DFT results

| Compound | Space group | System | lab value | Method | Remark | Highest phonon wavenumber at q = 0 (without LO–TO splitting) [1/cm] |
|---|---|---|---|---|---|---|
| NbNi2Sn | Fm-3m | - | - | HSE06 hybrid DFT | without LO-TO splitting | 190 |
| rocksalt indium(III) phosphide | - | -0.75% uniaxial strain along [111] | unstrained InP (zinc blende (B3), F-43m): highest zone-centre phonon 306.9 cm⁻¹ (confocal micro-Raman) | HSE06 hybrid DFT | without LO-TO splitting | 154 |
| SrAl2S4 | I422 | on the lattice of BaAl2S4 | - | HISS | without LO-TO splitting | 525 |
| NaKPdC2 | P3m1 | - | - | GGA-PBEsol | without LO-TO splitting | 1832 |
| ilmenite-type LN | - | +1% biaxial strain in the (11-20) plane | unstrained LiNbO3 (R-3): highest zone-centre phonon 738 cm⁻¹ (powder, Raman scattering) | HSE06 hybrid DFT | without LO-TO splitting | 808 |
| Sc3RuAl3Sn2 | P-62m | - | - | GGA-PBEsol | without LO-TO splitting | 374 |
| Cu3ScLuLa | I4/mmm, #139 | - | - | r2SCAN meta-GGA | without LO-TO splitting | 200 |
| Ag2SbS3 | Imm2, #44 | - | - | MACE-MPA-0 (machine-learned potential) | without LO-TO splitting | 303 |